DFT (r2SCAN) gives Ag₂SbAlS₄ (I4̄) (remark: without LO-TO splitting) a highest phonon wavenumber at q = 0 (without LO–TO splitting) of 404 cm⁻¹.
hybrid DFT (HSE06) predicts that L10 NiPt (#123) (remark: without LO-TO splitting) has a highest phonon wavenumber at q = 0 (without LO–TO splitting) of 225 cm⁻¹.
DFT (r2SCAN) predicts that La<sub>2</sub>GaAl<sub>2</sub>Ge (#187) (+0.5% biaxial strain parallel to (0001)) (remark: without LO-TO splitting) has a highest phonon wavenumber at q = 0 (without LO–TO splitting) of 340 cm⁻¹.
PET-MAD-S 1.6 (machine-learned potential) predicts that BaGaPO (#156) (remark: without LO-TO splitting) has a highest phonon wavenumber at q = 0 (without LO–TO splitting) of 574 cm⁻¹.
DFT-PBEsol predicts that Au<sub>3</sub>NbSe<sub>3</sub>Te (#160) (remark: without LO-TO splitting) has a highest phonon wavenumber at q = 0 (without LO–TO splitting) of 270 cm⁻¹.
DFT-PBEsol gives Co8Sn (I4/mmm) (remark: without LO-TO splitting) a highest phonon wavenumber at q = 0 (without LO–TO splitting) of 301 cm⁻¹.
DFT-PBEsol gives BaScAl (#129) (remark: without LO-TO splitting) a highest phonon wavenumber at q = 0 (without LO–TO splitting) of 241 cm⁻¹.
DFT-PBEsol gives SrTiIrGa (#216) (remark: without LO-TO splitting) a highest phonon wavenumber at q = 0 (without LO–TO splitting) of 217 cm⁻¹.
hybrid DFT (HSE06) predicts that SiGe<sub>3</sub>O<sub>8</sub> (#81) (-2.4% biaxial strain parallel to (001)) (remark: without LO-TO splitting) has a highest phonon wavenumber at q = 0 (without LO–TO splitting) of 1069 cm⁻¹.
PET-MAD-S 1.6 (machine-learned potential) predicts that In3Al3P2Sb4 (P3m1) (remark: without LO-TO splitting) has a highest phonon wavenumber at q = 0 (without LO–TO splitting) of 407 cm⁻¹.
hybrid DFT (HSE06) gives Ni3S (Cmcm) (on the lattice of Pd3S) (remark: without LO-TO splitting) a highest phonon wavenumber at q = 0 (without LO–TO splitting) of 339 cm⁻¹.
MACE-MPA-0 (machine-learned potential) gives Si<sub>3</sub>C<sub>2</sub>Ge (#44) (remark: without LO-TO splitting) a highest phonon wavenumber at q = 0 (without LO–TO splitting) of 588 cm⁻¹.
DFT (r2SCAN) gives Ge4SnSSe4 (R3m) (+0.75% uniaxial strain along [1-100]) (remark: without LO-TO splitting) a highest phonon wavenumber at q = 0 (without LO–TO splitting) of 255 cm⁻¹.
DFT (r2SCAN) predicts that potassium hexabromotellurate(IV) (#87) (remark: without LO-TO splitting) has a highest phonon wavenumber at q = 0 (without LO–TO splitting) of 190 cm⁻¹.
hybrid DFT (HSE06) gives Ta<sub>2</sub>PtGa<sub>3</sub> (#166) (remark: without LO-TO splitting) a highest phonon wavenumber at q = 0 (without LO–TO splitting) of 349 cm⁻¹.
PET-MAD-S 1.6 (machine-learned potential) gives IrPdCuGa (F-43m) (+2% biaxial strain in the (001) plane) (remark: without LO-TO splitting) a highest phonon wavenumber at q = 0 (without LO–TO splitting) of 213 cm⁻¹.
DFT (r2SCAN) predicts that Zr<sub>2</sub>Pt<sub>2</sub>GaSb (#122) (P = 1 GPa) (remark: without LO-TO splitting) has a highest phonon wavenumber at q = 0 (without LO–TO splitting) of 238 cm⁻¹.
DFT-PBEsol predicts that YTiAl4 (F-43m) (remark: without LO-TO splitting) has a highest phonon wavenumber at q = 0 (without LO–TO splitting) of 471 cm⁻¹.
SevenNet-0 (machine-learned potential) predicts that Hf3TaNi2 (Fmm2) (remark: without LO-TO splitting) has a highest phonon wavenumber at q = 0 (without LO–TO splitting) of 206 cm⁻¹.
rVV10 gives 1T-vanadium(IV) sulfide (remark: without LO-TO splitting) a highest phonon wavenumber at q = 0 (without LO–TO splitting) of 397 cm⁻¹. When it is measured, the highest zone-centre phonon is 390 cm⁻¹ (powder, 5 K, far-infrared absorption in a CsI pellet).
DFT (r2SCAN) gives NiCu<sub>8</sub> (#139) (remark: without LO-TO splitting) a highest phonon wavenumber at q = 0 (without LO–TO splitting) of 238 cm⁻¹.
PET-MAD-S 1.6 (machine-learned potential) predicts that Ag<sub>2</sub>AlIn (#160) (remark: without LO-TO splitting) has a highest phonon wavenumber at q = 0 (without LO–TO splitting) of 252 cm⁻¹.
PET-OMat-S (machine-learned potential) predicts that FeCo4Pd (P2/m) (remark: without LO-TO splitting) has a highest phonon wavenumber at q = 0 (without LO–TO splitting) of 285 cm⁻¹.
hybrid DFT (HSE06) predicts that Mo<sub>4</sub>GeSn<sub>3</sub> (#215) (remark: without LO-TO splitting) has a highest phonon wavenumber at q = 0 (without LO–TO splitting) of 237 cm⁻¹.